DFT results

| Compound | Method | Elastic constant C33 [GPa] | Elastic constant C44 [GPa] | Poisson's ratio (Hill average) | Vickers hardness (empirical estimate) [GPa] | Longitudinal speed of sound in a polycrystal [km/s] | Transverse speed of sound in a polycrystal [km/s] | observed |
|---|---|---|---|---|---|---|---|---|
| gallium mononitride | DFT-r2SCAN | 366.7 | 101.4 | 0.256 | 17.34 | 7.589 | 4.347 | C33 387 GPa (wurtzite, 300 K), C44 101 GPa (wurtzite), Poisson's ratio 0.18 (single crystal, 298 K), Vickers hardness 12 GPa, longitudinal speed of sound 7.799 km/s (single crystal, average of measured single-crystal elastic constants), transverse speed of sound 4.44 km/s (from the single-crystal elastic constants) |